Fe₃Co₈Pd (P2/m), (010) plane strained biaxially by -2% by PET-OMat-S (machine-learned potential) → energy relative to the unstrained cell 5.208 meV/atom, mean in-plane stress, positive in tension -3.927 GPa
chromium diantimonide (Fdd2), (010) plane strained biaxially by -3% by PBE → lattice constant a 11.69 Å, lattice constant b 14.05 Å, lattice constant c 6.444 Å, density 7.419 g/cm³, mean distance to the nearest neighbour 2.659 Å, shortest distance from Sb to its first shell of neighbours 2.658 Å [experimental value: unstrained CrSb2 (loellingite, Pnnm): density 7.24 g/cm³]
ZnPb₃ (I4/mmm) by PBE → density 9.931 g/cm³, mean distance to the nearest neighbour 3.417 Å, lattice constant a 4.832 Å, lattice constant c 9.841 Å, shortest distance from Pb to another atom 3.417 Å
Hf₃Ge₃N₈ (R3) by PBE → volume 14 Å³ per atom
rock salt rubidium fluoride, ε_biax = -3% in the (110) plane, all other strains zero by PBE → mean electron mass 0.47 electron masses
HfNiGe₂Si₂ (C2) by PBEsol → volume 15 Å³ per atom
beta-BiI (C2/m) by rev-vdW-DF2 → volume 40 Å³ per atom [experimental value: volume 39.78 Å³/atom (diffraction)]
MgCdZnO3 (P3m1) by GW (G0W0@PBE) → calculated smallest direct gap 2.142 eV
CoNiSi₄ (R-3m), (10-10) plane strained biaxially by +2% by PBE → lattice constant a 3.777 Å, lattice constant c 38.15 Å, density 4.778 g/cm³, mean distance to the nearest neighbour 2.315 Å, shortest distance from Co to its first shell of neighbours 2.295 Å, longest distance from Co to its first shell of neighbours 2.364 Å
La₂ZnSnO₆ (R-3) by LDA → mean electron mass 0.52 electron masses
HfZrGe₂O₈ (I-4m2) by PBEsol → volume 12 Å³ per atom
bismuth niobate (Cmmm) by HSE03 → calculated smallest direct gap 2.176 eV [experimental value: BiNbO4 (P-1): optical gap 3.36 eV (at an unstated temperature, by diffuse reflectance, on a polycrystal)]
Co6PtNi (P-6m2), +1% uniaxial strain along [11-20] by PBEsol → volume 11 Å³ per atom
ordered W₀.₅Mo₀.₅ (Cmme), (100) plane strained biaxially by +1% by PBEsol (remark: doubtful) → energy relative to the unstrained cell 4.663 meV/atom
HfPbO₄ (P-4m2), in the HfZrO₄ lattice by PBE → lowest optical phonon at the zone centre (negative if imaginary) 85.41 cm⁻¹
In₃GaSe₃S (P3m1), (0001) plane strained biaxially by +1.5% by PBE+D3(BJ) → lattice constant a 3.983 Å, lattice constant c 16.30 Å, density 5.066 g/cm³, mean distance to the nearest neighbour 2.600 Å, shortest distance from Ga to its first shell of neighbours 2.545 Å, longest distance from Ga to its first shell of neighbours 2.634 Å
HfNbW2Mo2 (Imm2) by PET-MAD-S 1.6 (machine-learned potential) (remark: without LO-TO splitting) → top optical phonon 319 cm⁻¹
Se (P3121) by r2SCAN+D3(BJ) → calculated smallest direct gap 0.735 eV [experimental value: smallest direct gap 1.95 eV (at an unstated temperature)]
VMoGe₄ (P2₁/m) by optB86b-vdW → density of states within about 0.4 eV of the Fermi level 0.439 states/eV per atom
ordered Mg₀.₅Zn₀.₅Br₂ (Cmmm) by PBE → hole mass (harmonic mean over directions) 1.357 m_e
InGa₂N₃ (Imm2) by PBE+D3 → energy of formation -0.3 eV per atom
Pt₂ZnAg (P4/mmm), (001) plane strained biaxially by -2% by PBEsol (remark: without LO-TO splitting) → top optical phonon 211 cm⁻¹
CsNdO2 (I41/amd) by MACE-MPA-0 (machine-learned potential) (remark: without LO-TO splitting) → top optical phonon 435 cm⁻¹
NaLiNb₂O₆ (R3) by PBEsol → mean electron mass 1.60 electron masses
HT-clinoenstatite magnesium metasilicate by MACE-MPA-0 (machine-learned potential) → energy of formation -3.0 eV per atom [experimental value: MgSiO3 (enstatite (orthorhombic), Pbca): formation enthalpy -1546.8 kJ/mol (298.15 K)]
Ca₂ZnO₂Cl₂ (I4/mmm) by PBEsol → lattice constant a 3.950 Å, lattice constant c 14.40 Å, density 3.671 g/cm³, mean distance to the nearest neighbour 2.314 Å, shortest distance from Zn to its first shell of neighbours 1.975 Å, longest distance from Zn to its first shell of neighbours 1.975 Å
Na₂BiSbO₆ (R3), (0001) plane strained biaxially by +0.5% by PBE+D3(BJ) → calculated smallest direct gap 1.747 eV
Sn₂Ge₂SSe₂Te (Pm), under 1.5 GPa pressure by rev-vdW-DF2 (remark: doubtful: the gap is so narrow that the bands may be inverted) → hole mass (harmonic mean over directions) 0.426 m_e
Mg2AgGe (F-43m) by PET-OMat-S (machine-learned potential) → energy of formation 0.0 eV per atom
rhodochrosite (manganese carbonate), under uniaxial strain of +0.5% in the [11-20] direction by PBEsol → net moment 0.0 μB per atom
ordered Sn₀.₅Ge₀.₅ (P6₃mc) by PBE → lattice constant a 4.388 Å, lattice constant c 7.192 Å, density 5.299 g/cm³, mean distance to the nearest neighbour 2.687 Å, shortest distance from Ge to its first shell of neighbours 2.687 Å, longest distance from Ge to its first shell of neighbours 2.700 Å
ordered CdSe₀.₅Te₀.₅ (R-3m), (0001) plane strained biaxially by -1.2% by PBEsol → strain normal to the (0001) plane 1.256 %